{"formula": "LuNbC2", "sg": "R-3m", "xc": "GGA-PBEsol", "intrinsic (phonon-limited) resistivity along the easy transport direction at 300 K [μΩ·cm]": 20.99, "resistivity anisotropy ρ_max/ρ_min": 1.25, "phonon contribution to the electrical resistivity at 77 K (Ziman formula) [μΩ·cm]": 1.97, "phonon-limited TCR at 300 K [% per K]": 0.471, "electron momentum relaxation time at 300 K (Drude model) [fs]": 20.0, "ħω_p (PBEsol) [eV]": 3.18}
{"formula": "Sc2BiTe(011)", "sg": "Pbcm", "xc": "r²SCAN", "γ_surf [J m⁻²]": 0.79}
{"formula": "Sm3AuO6", "sg": "P-1", "xc": "HSE", "crystal density [g/cc]": 8.57, "formation energy with respect to competing phases [meV/atom]": -11}
{"formula": "Mg2ZnSe2S", "sg": "Cmc2_1", "xc": "r2SCAN, static, by perturbation theory", "static SHG d_max (parallel polarizations) [pm/V]": 4.27, "static powder d_eff [pm/V]": 2.36}
{"formula": "Pb3As2", "sg": "R-3m", "xc": "r2SCAN+rVV10", "G [GPa]": 23, "elastic modulus [GPa]": 58}
{"formula": "CdAlBiTe", "sg": "R3m", "case": "temperature: 600, bands: hse06, carriers: electrons, doping: 19", "xc": "perturbation theory (r2SCAN)", "high-frequency dielectric constant used as input to AMSET": 11.5}
{"formula": "half-Heusler YPtBi", "xc": "GGA-PBEsol", "B_0 [GPa]": 100}
{"formula": "Ti2Pd3Pt3", "sg": "P6_3/mmc", "xc": "phonons alone in PBEsol, at 300 K", "electron mean free path at 300 K [nm]": 18.8}
{"formula": "Sc5SeS5", "sg": "C2/m", "xc": "GGA-PBEsol", "ρ(300 K) [μΩ·cm]": 27.7}
{"formula": "orthorhombic ZnSnN2", "sg": "Pna21", "xc": "phonons at Γ and the response to a field (r2SCAN)", "ε_static as supplied to AMSET": 12.6, "effective POP energy [meV]": 72}
{"formula": "Ca4SmO(BO3)3", "sg": "Cm", "xc": "r²SCAN", "atomic volume [Å³ per atom]": 12.6, "experiment": "volume 12.70 Å³/atom (diffraction)"}
{"formula": "Mg2Cd3TeS4", "sg": "Cmc21", "case": "(100) surface", "xc": "r²SCAN", "γ_surf [J m⁻²]": 0.34}
{"formula": "La3PtSi2", "sg": "Pnma", "xc": "GGA-PBEsol", "atomic volume [Å³ per atom]": 25.4}
{"formula": "Nd4Rh2Hg5", "sg": "P2/m", "xc": "r²SCAN", "atomic volume [Å³ per atom]": 25.1}
{"formula": "chalcopyrite CuGaTe2", "sg": "I-42d", "xc": "HSE06 with spin-orbit coupling where it matters, averaged at 300 K, over all directions", "direction-averaged hole mass from HSE06 [mₑ]": 0.39, "experiment": "CuGaTe2 (I-42d): hole mass 0.65 m_e (powder, doped, 300 K, density-of-states mass from measured Seebeck and Hall data)"}
{"formula": "AcGaN", "sg": "R-3m", "xc": "r²SCAN", "theoretical E_gap [eV]": 0.00}
{"formula": "RbSr2BiO5", "sg": "Immm", "xc": "r2SCAN+rVV10", "B_0 [GPa]": 91}
{"formula": "CaTaO2N", "sg": "Pmc2_1", "xc": "Boltzmann equation in r2SCAN", "wave-like tunneling fraction of the lattice thermal conductivity at 300 K from the Boltzmann transport equation with r2SCAN [%]": 16.39, "r2SCAN Boltzmann-transport lattice thermal conductivity anisotropy (highest/lowest direction) at 300 K": 1.27, "worst-direction phonon thermal conductivity k_ph at 300 K (Boltzmann transport, r2SCAN) [W/(m·K)]": 3.34, "average relative linewidth ⟨Γ/ω⟩ at 300 K from the r2SCAN phonon Boltzmann equation [%]": 2.55, "r2SCAN direction-averaged lattice thermal conductivity κ_L at 300 K [W/(m·K)]": 3.9}
{"formula": "Ga3AsTe2Se", "sg": "Cm", "xc": "HSE06 with spin-orbit coupling", "single-axis share of the spin texture at the conduction band minimum in HSE06 [%]": 54, "HSE06 spin-splitting energy ΔE at the CBM [meV]": 17, "HSE06 band gap including spin-orbit coupling [eV]": 1.16, "fraction of the valence-band-edge spin texture along a single axis (HSE06) [%]": 93, "spin splitting at the top of the valence band with the HSE06 hybrid functional [meV]": 4, "linear spin-splitting coefficient at the valence band maximum (HSE06) [eV Å]": 0.40}
{"formula": "GaAlSb2", "sg": "R3m", "xc": "r2SCAN+rVV10", "highest principal lattice thermal conductivity (LTC) at 300 K from an r2SCAN phonon BTE calculation [W/(m·K)]": 41.18, "Δκ_L/κ_L from natural to isotopically pure composition (r2SCAN+vdW, 300 K) [%]": 2.18}
{"formula": "Rb2Au3Pb", "sg": "Pmma", "xc": "r²SCAN", "minimum over directions of the r2SCAN phonon-limited resistivity ρ at 300 K [μΩ·cm]": 76.90, "r2SCAN electrical resistivity anisotropy ratio (max/min)": 1.60, "electrical resistivity due to phonon scattering at 77 K, calculated with Ziman's formula and the r2SCAN functional [μΩ·cm]": 24.19, "phonon-limited (1/ρ)(dρ/dT) at T = 300 K from r2SCAN [% per K]": 0.337, "τ_Drude (300 K, r2SCAN) [fs]": 6.0, "r2SCAN plasma frequency [eV]": 2.84}
{"formula": "ZrTaC2(001)", "sg": "I4_1/amd", "xc": "r²SCAN", "γ_surf [J m⁻²]": 1.66}
{"formula": "AgZn2InS4", "sg": "I-4", "case": "(105) surface", "xc": "r²SCAN", "γ_surf [J m⁻²]": 0.60}
{"formula": "Hf4ZrC5", "sg": "I4/m", "xc": "r²SCAN", "B_0 [GPa]": 243}